* tetragonal Zn15Sn2Ge15As32 (No. 81): DFT-HSE06 volume 23.6 Å³/atom
* rhombohedral Li2ZnMo2O8 (No. 146): r2SCAN+U bulk modulus 27 GPa
* orthorhombic WO3 (No. 31): r2SCAN+U formation energy -2.19 eV/atom [experiment: WO3 (monoclinic, P21/c): formation enthalpy = -842.7 kJ/mol (298 K)]
* zinc-blende CdTe (F-43m): r2SCAN+rVV10 volume 34.6 Å³/atom [experiment: volume = 34.01 Å³/atom (diffraction)]